SnGe2SiO8 [Cmm2], -2% (001) biaxial strain | vdW-DF-cx | hole mass (harmonic mean over directions): 1.359 m_e
beta-SiBr4, +1.5% axial strain in the [001] direction | HSE06 | calculated band gap: 5.3 eV
KRbS3 [Cmc21], +1.5% axial strain in the [001] direction | PET-OMat-S (machine-learned potential) | energy relative to the unstrained cell: 0.271 meV/atom | uniaxial stress, positive in tension: 0.183 GPa
MoWN2 [P-3m1], +2% (10-10) biaxial strain | PBE | density of states within about 0.2 eV of the Fermi level: 0.469 states/eV per atom | mean Fermi velocity: 7.016 10⁵ m/s
Cd2PbSe3 [P-3m1] | PBEsol | volume: 24 Å³/atom
rock-salt AgCl, initial symmetry P21/m | r²SCAN | energy relative to the rocksalt structure: -0.02 meV/atom
NaHZnSiO4 [P212121] | PBEsol | longest distance from Na to its first shell of neighbours: 2.782 Å
Cu3Co3Fe2 [P4mm], +3.6% (001) biaxial strain | PBE | lattice constant a: 3.755 Å | lattice constant c: 6.655 Å | density: 8.477 g/cm³ | mean distance to the nearest neighbour: 2.462 Å | shortest distance from Cu to its first shell of neighbours: 2.513 Å | longest distance from Cu to its first shell of neighbours: 2.659 Å
GeSe, isolated sheet, uniaxially strained by +4.8% along a shortest lattice vector | PET-OMAD-S (machine-learned potential) (remark: without LO-TO splitting) | highest zone-center phonon frequency: 233 cm-1
MgZn6O7 [Cm], +1.5% biaxial strain in the (001) plane | RPBE | hole mass (harmonic mean over directions): 0.586 m_e
rock-salt LaAs, -0.5% axial strain in the [111] direction | revPBE+D3(BJ) | energy relative to the unstrained cell: 0.179 meV/atom | uniaxial stress, positive in tension: -0.390 GPa
RuMo [P-6m2] | LDA | volume: 14 Å³/atom
W4S5Te3 [Pm], at a pressure of 4 GPa | PBE+D3(BJ) | lattice constant a: 5.585 Å | lattice constant b: 3.234 Å | lattice constant c: 12.43 Å | density: 9.451 g/cm³ | mean distance to the nearest neighbour: 2.476 Å | shortest distance from W to its first shell of neighbours: 2.383 Å
rock-salt NaBr [Fm-3m] | PBE+D3(BJ) | static dielectric constant: 6; vs measured: static permittivity 6.44 (298 K, at 1.6 kHz)
LuNi5 [P6/mmm], +1% uniaxial strain along [1-100] | MACE-MPA-0 (machine-learned potential) | energy relative to the unstrained cell: 0.803 meV/atom | uniaxial stress, positive in tension: 1.924 GPa
GeTi2O6 [C2] | SevenNet-0 (machine-learned potential) | lowest optical phonon at the zone centre (negative if imaginary): 79.36 cm⁻¹
AlRbO2 [Fd-3m] | LDA | volume: 16 Å³/atom; vs measured: volume 15.47 Å³/atom (diffraction)
Cr3LiO8 [Pnnm], +1% axial strain in the [001] direction | r2SCAN0 (remark: not the ground state) | calculated band gap: 4.0 eV
AgO4I [I-42m], +1.6% biaxial strain in the (001) plane | PBE+D3 | volume: 17 Å³/atom; vs measured: unstrained AgO4I (I41/a): volume 14.51 Å³/atom (diffraction)
Ni2HfSi2 [I4/mmm], -2% axial strain in the [001] direction | RPBE | volume: 14 Å³/atom
YCl3 [P63/m], at 3 GPa | rSCAN | mean electron effective mass: 1.00 m_e
Pb2SSe [Pmmn], at a pressure of 1.5 GPa | LDA | calculated band gap: 0.0 eV; vs measured: PbS0.5Se0.5 (alloy, Fm-3m) at ambient pressure: band gap 0.33 eV (300 K)
TiO2 [P6222], -4.5% (11-20) biaxial strain | PBEsol | lowest optical phonon at the zone centre (negative if imaginary): -83.74 cm⁻¹ | mean electronic relative permittivity: 3.693 | long-wavelength refractive index (mean over directions): 1.922; vs measured: unstrained TiO2 (anatase, I41/amd): refractive index 2.49 (at 589 nm, bulk); unstrained TiO2 (rutile, P42/mnm): electronic permittivity 7.33 (low temperature)
Hf3PbSe8 [Cmmm], +1.5% axial strain in the [010] direction | PBEsol | lattice constant a: 9.008 Å | lattice constant b: 9.225 Å | lattice constant c: 7.799 Å | density: 7.043 g/cm³ | mean distance to the nearest neighbour: 2.619 Å | shortest distance from Hf to its first shell of neighbours: 2.564 Å